DFT results

Q: What does LDA give for double perovskite AgBr6Cs2In (remark: without LO-TO splitting)?
A: The highest optical phonon frequency at Γ is 186 cm-1.

Q: What does PBEsol give for AlBaHSi (space group #156) (+3% biaxial strain in the (10-10) plane) (remark: without LO-TO splitting)?
A: The highest optical phonon frequency at Γ is 1213 cm-1.

Task: estimate the PET-OMAD-S (machine-learned potential) result for Ir2TiZn (space group #225) (remark: without LO-TO splitting).
Answer: highest optical phonon frequency at Γ 246 cm-1

In experiments on unstrained BN (zinc blende, F-43m), the highest zone-centre phonon is 1055 cm⁻¹ (UV Raman).
Q: What does CHGNet 0.3.0 (machine-learned potential) give for c-BN (+1% biaxial strain in the (001) plane) (remark: without LO-TO splitting)?
A: The highest optical phonon frequency at Γ is 827 cm-1.

Q: What does PET-OMat-S (machine-learned potential) give for CoFe6Pt (space group #38) (remark: without LO-TO splitting)?
A: The highest optical phonon frequency at Γ is 287 cm-1.

Task: estimate the optB88-vdW result for AsLiRh2 (space group #225) (at 6 GPa) (remark: without LO-TO splitting).
Answer: highest optical phonon frequency at Γ 436 cm-1

Experiment gives unstrained MnS (rock salt, Fm-3m) a highest zone-centre phonon of 185 cm⁻¹ (infrared reflectance).
Task: estimate the r²SCAN result for rock salt MnS (on the lattice of CdS) (remark: without LO-TO splitting).
Answer: highest optical phonon frequency at Γ 75 cm-1

Q: What does vdW-DF give for AuNaTe (space group #194) (remark: without LO-TO splitting)?
A: The highest optical phonon frequency at Γ is 166 cm-1.

Task: estimate the SevenNet-0 (machine-learned potential) result for TlReS4 (space group I41/amd) (remark: doubtful: it relaxed to a cell whose proportions differ from the given one's by over 8%; without LO-TO splitting).
Answer: highest optical phonon frequency at Γ 473 cm-1

When unstrained GaSe (hexagonal layered (beta), P63/mmc) is measured, the highest zone-centre phonon is 306.4 cm⁻¹ (single crystal, Raman scattering).
Task: estimate the PBE+D3(BJ) result for 2H beta-GaSe (+2.4% biaxial strain in the (0001) plane) (remark: without LO-TO splitting).
Answer: highest optical phonon frequency at Γ 294 cm-1

Task: estimate the MACE-MPA-0 (machine-learned potential) result for CuGa2InO4 (space group #187) (remark: without LO-TO splitting).
Answer: highest optical phonon frequency at Γ 670 cm-1

Q: What does MACE-MPA-0 (machine-learned potential) give for Al2BiLaO6 (space group #44) (remark: without LO-TO splitting)?
A: The highest optical phonon frequency at Γ is 701 cm-1.

Task: estimate the MACE-MPA-0 (machine-learned potential) result for InGaN2 (space group P3m1) (remark: without LO-TO splitting).
Answer: highest optical phonon frequency at Γ 634 cm-1

Q: What does PBE+D3 give for Al3As2P (space group #44) (remark: without LO-TO splitting)?
A: The highest optical phonon frequency at Γ is 423 cm-1.

Q: What does MACE-MPA-0 (machine-learned potential) give for CaCd2O4Zn (space group #38) (remark: without LO-TO splitting)?
A: The highest optical phonon frequency at Γ is 473 cm-1.

Q: What does PET-OMat-S (machine-learned potential) give for LaCu2In (space group Fm-3m) (-4.5% uniaxial strain along [111], other dimensions held) (remark: without LO-TO splitting)?
A: The highest optical phonon frequency at Γ is 162 cm-1.

Q: What does PET-OMat-S+D3(BJ) (machine-learned potential) give for ordered Hf0.5Zr0.5Se2 (space group #119) (+3% uniaxial strain along [001]) (remark: without LO-TO splitting)?
A: The highest optical phonon frequency at Γ is 209 cm-1.

When unstrained H2Lu (Fm-3m) is measured, the highest zone-centre phonon is 1200 cm⁻¹ (powder, Raman spectroscopy).
Task: estimate the PBEsol result for fluorite-type H2Lu (space group #225) (-3% biaxial strain in the (001) plane) (remark: without LO-TO splitting).
Answer: highest optical phonon frequency at Γ 1243 cm-1

Task: estimate the LDA result for ordered GaP0.75As0.25 (space group #115) (-1.6% biaxial strain in the (001) plane) (remark: without LO-TO splitting).
Answer: highest optical phonon frequency at Γ 389 cm-1

Q: What does MACE-MPA-0 (machine-learned potential) give for ordered Ta0.25Nb0.75N (space group #25) (remark: without LO-TO splitting)?
A: The highest optical phonon frequency at Γ is 516 cm-1.

Task: estimate the MACE-MPA-0 (machine-learned potential) result for C6La (space group #194) (remark: without LO-TO splitting).
Answer: highest optical phonon frequency at Γ 1174 cm-1

Task: estimate the MACE-MPA-0 (machine-learned potential) result for Fe3Ni5Pt4 (space group #47) (remark: without LO-TO splitting).
Answer: highest optical phonon frequency at Γ 242 cm-1

Task: estimate the PBEsol result for AlGaO4Zn (space group #160) (on the lattice of ScZnAlO4) (remark: without LO-TO splitting).
Answer: highest optical phonon frequency at Γ 595 cm-1

Task: estimate the PBEsol result for ordered Cs0.5K0.5 (space group #221) (remark: doubtful: the differences between the cells may be largely numerical noise or rounding; without LO-TO splitting).
Answer: highest optical phonon frequency at Γ 54 cm-1

When unstrained O2Si (P42/mnm) is measured, the highest zone-centre phonon is 966.2 cm⁻¹ (Raman).
Q: What does Vashishta (force field) give for O2Si (space group #180) (+1% uniaxial strain along [0001], other dimensions held) (remark: without LO-TO splitting)?
A: The highest optical phonon frequency at Γ is 579 cm-1.

Measurements on GaSb (F-43m) find a highest zone-centre phonon of 226 cm⁻¹ (by Raman scattering, on a bulk sample).
Task: estimate the PBE result for GaSb-I (+3% uniaxial strain along [111], other dimensions held) (remark: without LO-TO splitting).
Answer: highest optical phonon frequency at Γ 206 cm-1

As measured, unstrained CSi (3-layer polytype, F-43m) has a highest zone-centre phonon of 795 cm⁻¹ (Raman).
Q: What does PET-MAD-S 1.6 (machine-learned potential) give for rock salt CSi (space group #225) (+2% biaxial strain in the (001) plane) (remark: without LO-TO splitting)?
A: The highest optical phonon frequency at Γ is 496 cm-1.

When unstrained CuInSe2 (I-42d) is measured, the highest zone-centre phonon is 212 cm⁻¹ (unpolarised far-infrared reflectivity).
Q: What does PBEsol give for CuAu-type CuInSe2 (+2% biaxial strain in the (001) plane) (remark: without LO-TO splitting)?
A: The highest optical phonon frequency at Γ is 199 cm-1.

Q: What does SevenNet-l3i5 (machine-learned potential) give for Au3Li4NbO8 (space group #12) (remark: without LO-TO splitting)?
A: The highest optical phonon frequency at Γ is 613 cm-1.

Q: What does r2SCAN+D3(BJ) give for GeI4 (space group #215) (on the lattice of SnI4) (remark: without LO-TO splitting)?
A: The highest optical phonon frequency at Γ is 246 cm-1.

Q: What does PBE give for Al3Co (space group #123) (+1.2% uniaxial strain along [100]) (remark: without LO-TO splitting)?
A: The highest optical phonon frequency at Γ is 305 cm-1.

Task: estimate the r²SCAN result for LuAlO3 (space group R32) (remark: without LO-TO splitting).
Answer: highest optical phonon frequency at Γ 712 cm-1